Computed values

| Compound | Symmetry | Case | Theory | Remark | Result | experiment |
|---|---|---|---|---|---|---|
| MnFePtNi | P4mm | at 12 GPa | PET-OMat-S (machine-learned potential) | not the ground state; doubtful: the cell's symmetry or starting geometry may have kept it from a lower structure | volume 11.7 Å³ per atom | - |
| Hf<sub>2</sub>Ir<sub>6</sub>Sc<sub>3</sub>Ti | Cmmm | - | PBEsol | - | formation energy -0.95 eV per atom | - |
| ZrTa3Pt2Ge4 | P1 | P1 order with 50% unlike pairs | PBEsol | - | volume 16.6 Å³ per atom | - |
| C11H15AgCl2N2O2 | P1 | - | r²SCAN+D3(BJ) | - | formation energy -0.24 eV per atom | - |
| SmB5C | No. 99 | - | SevenNet-l3i5 (machine-learned potential) | without LO-TO splitting | highest zone-center phonon 1328 cm⁻¹ | - |
| Ti7AlN2 | Fm-3m | - | r2SCAN | - | density of states within about 0.2 eV of the Fermi level 0.997 states/eV per atom; shear modulus (Hill average) 76.79 GPa; Young's modulus (Hill average) 200.5 GPa; elastic constant C11 265.6 GPa; elastic constant C12 124.8 GPa; elastic constant C44 81.36 GPa | - |
| CdSeTeZn | R3m | - | GW (G₀W₀@HSE06) | - | computed band gap 1.15 eV | - |
| HfPt<sub>2</sub>Se<sub>5</sub>Te | Cm | - | HSE06 | doubtful: it includes the strain energy of another functional's geometry | formation energy -0.75 eV per atom | - |
| GaIn2AlN4 | I4/mmm | - | RPA@r²SCAN | - | formation energy -0.15 eV per atom | - |
| Mg<sub>2</sub>S<sub>4</sub>Sn | I-42m | - | SG4 | without LO-TO splitting | highest zone-center phonon 352 cm⁻¹ | Mg2S4Sn (Pnma): highest zone-centre phonon 400 cm⁻¹ (Raman) |
| FeMn<sub>5</sub>Pd<sub>6</sub> | C2/m | - | HSE06 | not the ground state | volume 15.6 Å³ per atom | - |
| beta-Si<sub>2</sub>W | - | +1% uniaxial deformation along [0001] | PBEsol | - | volume 13.4 Å³ per atom | unstrained Si2W (I4/mmm): volume 13.48 Å³/atom (diffraction) |
| Al<sub>4</sub>As<sub>4</sub>GaN | Imm2 | - | SevenNet-0 (machine-learned potential) | - | volume 20.6 Å³ per atom | - |
| Gd2S3-type Sc2O3 | Pnma | - | PBEsol | - | volume 10.1 Å³ per atom | Sc2O3 (Ia-3): volume 11.80 Å³/atom (diffraction) |
| F<sub>8</sub>Li<sub>2</sub>U | I4/mmm | - | PBEsol | without LO-TO splitting | highest zone-center phonon 580 cm⁻¹ | - |
| hexagonal Co<sub>2</sub>Ge | - | - | LAK | - | computed band gap 0.00 eV | band gap 0 eV (hexagonal, metallic, no gap) |